When FePd (space group R-3m) (no spin) is calculated with GGA-PBEsol, the volume is 12.3 Å³/atom.

When Pt3Sn (Pm-3m) is measured, the volume is 16.00 Å³/atom (diffraction). We ran PET-OMat-S (machine-learned potential) on L12 Pt3Sn (space group Pm-3m) and found that its volume is 16.7 Å³/atom.

When hexagonal Ba2AgAuBi2 (space group P-6m2) is calculated with PET-OMat-S (machine-learned potential), the volume is 34.1 Å³/atom.

We ran SevenNet-l3i5 (machine-learned potential) on orthorhombic Ba2SrTi3O9 (space group Cmmm) (+1.6% uniaxial strain parallel to [100]) and found that its volume is 13.0 Å³/atom.

When trigonal TaWS3Se (space group P3m1) ((0001) biaxial strain, ε = +2%) is calculated with PBE+D3(BJ), the volume is 19.4 Å³/atom.

When tetragonal Ga3P2Sb (space group I-4m2) is calculated with GGA-PBE, the volume is 23.8 Å³/atom.

When rhombohedral GaAlO3 (space group R3m) is calculated with GGA-PBE, the volume is 9.9 Å³/atom.

When Zn4SSeTe2 (space group P3m1) is calculated with Stillinger-Weber (force field), the volume is 24.9 Å³/atom.

We ran MACE-MPA-0 (machine-learned potential) on In5N2P3 (space group Imm2) (-2.25% uniaxial strain along [100]) and found that its volume is 21.5 Å³/atom.

Measurements on Cu (Fm-3m) find a volume of 11.83 Å³/atom (diffraction). We ran RPBE on Cu and found that its volume is 12.4 Å³/atom.

We ran CHGNet 0.3.0 (machine-learned potential) on CrVTe4 (space group Imma) (at 2 GPa) and found that its volume is 25.1 Å³/atom.

We ran GGA-PBE on tetragonal ordered Hf0.2Zr0.8N (space group I4/m) and found that its volume is 12.0 Å³/atom.

In experiments on NbO2 (I41/a), the volume is 11.71 Å³/atom (diffraction). We ran SevenNet-l3i5 (machine-learned potential) on rutile NbO2 (space group P4_2/mnm) and found that its volume is 12.2 Å³/atom.

When AgAu2Sn (space group Pmm2) (+2.4% uniaxial strain along [010]) is calculated with PET-OMat-S (machine-learned potential), the volume is 19.7 Å³/atom.

We ran PET-OMat-S (machine-learned potential) on LuNbO4 (space group P-4m2) (at 7.5 GPa) and found that its volume is 11.0 Å³/atom.

In the lab, ZnS (P63mc) shows a volume of 19.81 Å³/atom (4-layer polytype, diffraction). We ran GGA-PBEsol on 4H-ZnS and found that its volume is 19.2 Å³/atom.